DFT results

ScNi2Ge [P63/mmc], interstitial C by r2SCAN -> binding energy of one added C atom -1.44 eV, volume that one added C atom takes up 12.1 Å³, change of the cell's net moment with one C atom added 0.00 μB
Mg2TeO5(100) [C2/c] by the study of adsorption in HSE06+D4 (starting from r2SCAN's structures) -> adsorption energy of H by HSE06+D4 -0.221 eV
Sr3Ni2Ga3 [C2/m], (001) surface by r2SCAN (remark: on the Sr side of (001), with the saddle 0.98 eV below the gas) -> barrier to splitting gaseous H2O in r2SCAN 0.00 eV
PdV2O6 [C2/c] by HSE06 -> calculated least direct gap 2.01 eV
Tl2Hg3Se4 [C2/c] by G0W0 with spin-orbit coupling -> calculated band gap 1.92 eV; vs observed: optical gap 1.57 eV (at an unstated temperature)
SrNiP [P-6m2] by r2SCAN -> bulk modulus 85 GPa
CuAu-type LiBi by r2SCAN+rVV10 -> bulk modulus 39 GPa
Ru3Ge [P4/mmm] by r2SCAN -> density 11.49 g/cm³, energy above competing phases 174 meV/atom, cohesive energy 5.64 eV/atom, states at Fermi level 0.64 per eV per atom
α-yttrium pyrosilicate, S interstitial (S(i)) by r2SCAN, against HSE06's band edges -> defect's donor level, below the conduction-band bottom 4.22 eV, defect's acceptor level, above the valence-band top 3.56 eV, defect's deepest level, from the nearer band edge 2.98 eV
SbSiTe3 [P-31m] by HSE06+D3 -> volume 29.8 Å³ per atom
ZrNi3P2 [C2/m] by r2SCAN -> bulk modulus 202 GPa
Ni3Pt2 [Cmmm] by r2SCAN -> formation energy -0.11 eV per atom